Q: What does r²SCAN+U give for magnesium orthoarsenate (Mg₃(AsO₄)₂) (Cmce)?
A: The total magnetic moment per atom is 0.00 μ_B/atom.

Task: estimate the r²SCAN result for La₅Ir₂Pt₂ (Cmce).
Answer: total magnetic moment per atom 0.00 μ_B/atom

Q: What does r²SCAN give for LaBi₃Te₆ (R3m)?
A: The volume is 37.4 A^3/atom.

Q: What does r²SCAN+rVV10 give for a TaNiSi(112) slab (Pnma) (no spin)?
A: The surface energy is 2.84 J m-2.

Task: estimate the r²SCAN result for KNaSmNbO₅ (P4/nmm).
Answer: volume 14.8 A^3/atom

Task: estimate the r²SCANh result for Mg₃₂SnC₁₅ (Im-3m).
Answer: computed energy gap 1.00 eV

Task: estimate the HSE result for Lu₂ZrO₅ (P-1).
Answer: computed minimum direct band gap 5.55 eV

When SnWO4 (β, P213) is measured, the band gap is 2.7 eV (approximate).
Q: What does G0W0@r²SCAN give for stannous tungstate (SnWO₄) (Pnna) (start: r²SCAN)?
A: The lowest direct r2SCAN+G0W0 bandgap is 2.95 eV and the offset of the smallest direct gap above the band gap in G0W0 starting from r2SCAN is 0.02 eV.

Q: What does r²SCANh give for CaVSiO₅ (P2₁/c)?
A: The total magnetic moment per atom is 0.00 μ_B/atom.

Measurements on BaCa2Si3O9 (P-1) find a volume of 13.19 Å³/atom (diffraction).
Task: estimate the r²SCAN result for walstromite (BaCa₂Si₃O₉).
Answer: volume 13.3 A^3/atom

Task: estimate the r²SCAN result for Ni3Pt4 (R3).
Answer: lowest formation energy of an AB + BA antisite defect pair -0.08 eV

Q: What does r²SCAN+rVV10 give for Ag₃AsSe₄ (Pmn2₁)?
A: The mass density is 6.02 g/cm^3, the E_hull (compound itself excluded from the hull) is 39 meV per atom and the atomisation energy per atom is 3.00 eV atom⁻¹.

Task: estimate the r²SCAN+rVV10 result for Hg₃SeS₂ (Cc).
Answer: E_f -0.21 eV atom⁻¹

Q: What does GGA-PBEsol give for Ti₂V₂C₃ (C2/m)?
A: The E_f is -0.78 eV atom⁻¹.

Q: What does G0W0@r²SCAN (with r²SCAN's spin-orbit coupling added) give for K2AuBi (Cmcm)?
A: The computed minimum direct band gap (G0W0+SOC) is 1.85 eV and the computed Eg,dir − Eg (G0W0+SOC) is 0.12 eV.

Q: What does r²SCAN give for a Pd₂Te₃(0001) slab (R-3m)?
A: The DFT-r2SCAN adsorption energy of atomic oxygen is 2.015 eV, the OOH adsorption energy (r2SCAN) is 4.30 eV and the difference in adsorption energy (O minus OOH) at the r2SCAN level is -2.28 eV.

Q: What does r²SCAN give for the (10-11) surface of Ti4SiN2 (P63/mmc)?
A: The WF is 3.66 eV.

Q: What does HSE06+D3 give for Ag₂ZnSnSe₃S (Cm)?
A: The computed energy gap is 0.87 eV.

Task: estimate the r²SCAN result for a Ni₅Al₆(01-14) slab (P-3m1) (no spin).
Answer: surface energy 1.79 J m-2

Q: What does r²SCAN+D4 give for CuAlP₂S₆ (R3)?
A: The total magnetic moment per atom is 0.00 μ_B/atom.

Task: estimate the r²SCAN result for a CaAu₂(011) slab (Imma).
Answer: WF 3.77 eV

Task: estimate the r²SCAN+rVV10 result for a Si₃As₄(100) slab (P-43m).
Answer: surface energy 0.80 J m-2

Q: What does r²SCAN give for GaAl₂P₃ (Cc)?
A: The effective static dielectric constant seen by a point charge is 10.1.

Experimentally, Cu2CdGeS4 (Pmn21) has a band gap of 2.0 eV (wurtz-stannite, 300 K, average or recommended value).
Q: What does HSE give for wurtzstannite copper cadmium germanium sulfide?
A: The computed minimum direct band gap is 1.71 eV.

Task: estimate the r²SCAN+rVV10 result for a V₃Ga₂N(221) slab (P4₁32).
Answer: surface energy 2.23 J m-2

Q: What does HSE give for Sc₇Al₈WF₄₈ (R-3)?
A: The computed energy gap is 3.90 eV.

Q: What does r²SCAN give for Fe6Sn2Si (P-62m)?
A: The E_f is 0.13 eV atom⁻¹.

Q: What does HSE give for Cu2BeGeTe4 (I-42m)?
A: The computed energy gap is 0.13 eV.

Task: estimate the r²SCAN result for ZnSc₈In₄O₁₈ (P-3) (no spin).
Answer: volume 12.3 A^3/atom

Q: What does r²SCAN+rVV10 give for Cu₂ZnSnSe₂S₂ (Fmm2)?
A: The modulus of rigidity is 29 GPa and the elastic modulus is 76 GPa.

Task: estimate the HSE06 with spin-orbit coupling where it matters, at 300 K result for Cu₂HgSiTe₂Se₂ (C2).
Answer: hole density-of-states effective mass (HSE06) 0.38 m_0

Q: What does DFT-LDA give for Bi₈SnGe₇Se₂₀ (P3m1)?
A: The volume is 24.7 A^3/atom.